First-principles data

1. BaTiAs2O8 in C2/m: LDA energy of formation -2.41 eV/atom
2. WMoIrRh in Pmmm: PET-OMat-S (machine-learned potential) energy of formation -0.25 eV/atom
3. GdCdGa in P6_3/mmc: SevenNet-l3i5 (machine-learned potential) energy of formation -0.49 eV/atom
4. MoTe2 in C2/m: HSE06 (remark: doubtful: it includes the strain energy of another functional's geometry) energy of formation -0.32 eV/atom; vs expt.: MoTe2 (P21/m): formation enthalpy = -0.2902 eV/atom (powder, 298.15 K, quoted from O'Hare and Hope)